Simulation summary

We ran PBE on zinc-blende BP (F-43m) and found that its Γ-point frequency of the computational cell's topmost phonon branch is 800.2 cm⁻¹.
When triclinic LiCuAgTeS3I (P1) is calculated with SevenNet-0 (machine-learned potential), the bulk modulus is 27 GPa.
When tetragonal Hf2ZrCN2 (001) (I4/mmm) (t_film = 6.9 Å) is calculated with PBEsol (remark: doubtful: it includes the strain energy of another functional's geometry), the surface energy γ is 1.5 J m⁻².
We ran PBE on the (010) surface of BaGa2As2 (P21/c) (15.2 Å film) and found that its mean nearest-neighbour (NN) spacing is 2.646 angstrom, its z_max − z_min of the slab's atomic positions is 13.68 angstrom and its shortest nearest-neighbor distance is 2.321 angstrom.
When rhombohedral CdZnO2 (11-20) (R3m) (t_film = 6.9 Å) is calculated with PBEsol, the E_vac − E_VBM is 5.9 eV.
When orthorhombic TiCrO4 (010) (Cmmm) (t_film = 13.0 Å) is calculated with PBE, the mean nearest-neighbour (NN) spacing is 1.881 angstrom, the z_max − z_min of the slab's atomic positions is 12.26 angstrom and the shortest nearest-neighbor distance is 1.796 angstrom.
When ilmenite-type nickel titanium trioxide (0001) (t_film = 18.1 Å) is calculated with PBEsol, the WF is 6.8 eV.
When Pb_Si in tetragonal LaAlSi (I41md) (1 out of 10) is calculated with PBE (remark: doubtful: it includes the strain energy of another functional's geometry), the substitutional energy is 1.1 eV.
When orthorhombic BaSrHf2O6 (Cmmm) is calculated with PBE (remark: doubtful), the harmonic mean of the directional hole effective masses is 1.305 m0.
We ran rSCAN on orthorhombic AgAuPdSn (Pmn21) (remark: doubtful: it includes the strain energy of another functional's geometry) and found that its ΔE_f is -0.2 eV/atom.
When an ultrathin sheet of rhombohedral B2CTe (R3m) (4-layer stack) is calculated with rev-vdW-DF2 (remark: doubtful), the WF is 3.3 eV.
We ran PBEsol on tetragonal Co3Pd2 (110) (I4/mmm) (t_film = 5.5 Å) and found that its magnetization M is 1.3 μ_B/atom.
We ran r2SCAN+rVV10 on a sheet of MoSeTe (Pnma) (3 layers) (remark: doubtful) and found that its density of states within about 0.2 eV of the Fermi energy is 0.191 states/eV per atom.
When ilmenite sodium metaniobate is calculated with r2SCAN+D3(BJ), the ΔE_f is -2.8 eV/atom. When NaNbO3 (orthorhombic, Pbcm) is measured, the formation enthalpy is -2.668 eV/atom (298 K).
When trigonal Ga3Al3As5N (P31m) is calculated with PBEsol, the average electron effective mass is 0.11 m0.
We ran PBE on elemental silicon (111) (15.8-Å-thick slab passivated with hydrogen) and found that its calculated E_gap is 0.9 eV. As measured, bulk Si (diamond cubic, Fd-3m) has a band gap of 1.17 eV (0 K, photoluminescence).